1. Pb$_3$CdS$_4$ (space group R$\bar{3}$m, rhombohedral): PET-OMAD-S (machine-learned potential) shear modulus (Hill average) 23.52 GPa, Young's modulus (Hill average) 62.34 GPa, elastic constant C11 84.82 GPa, elastic constant C12 44.70 GPa, elastic constant C13 47.96 GPa, elastic constant C33 84.91 GPa
2. yttrium hexaboride (YB$_6$) (space group Pm$\bar{3}$m, cubic), (001)-plane biaxial strain: +3%: GGA-PBE calculated band gap 0.00 eV
3. NaInSe$_2$ (space group R$\bar{3}$m, rhombohedral): GGA-PBE volume 24.9 Å³ per atom [experiment: volume 23.79 Å³/atom (diffraction)]
4. WC-type niobium nitride, (11$\bar{2}$0)-plane biaxial strain: +2%: GGA-PBEsol volume 11.0 Å³ per atom [experiment: unstrained NbN (P-6m2): volume 10.44 Å³/atom (diffraction)]